Computed values

Calculations on KB6 (potassium hexaboride) (Pm-3m) with r2SCAN+D4 yield an a-axis length of 4.200 Å. As measured, it has a = 4.232 Å.

Calculations on WCl6 (R-3) with PBE+U yield a mean atomic volume of 36 Å^3/atom. Experiment gives it a volume of 25.50 Å³/atom (diffraction).

Calculations on bixbyite scandium(III) oxide (based on the r2SCAN crystal structure) with G0W0 from PBE yield a calculated smallest direct gap of 6.34 eV. In experiments on Sc2O3 (Ia-3), the band gap is 6.3 eV.

With r2SCAN+U, we obtain for rocksalt samarium(II) telluride (4f electrons treated as valence) a Sm spin moment of 5.95 μ_B.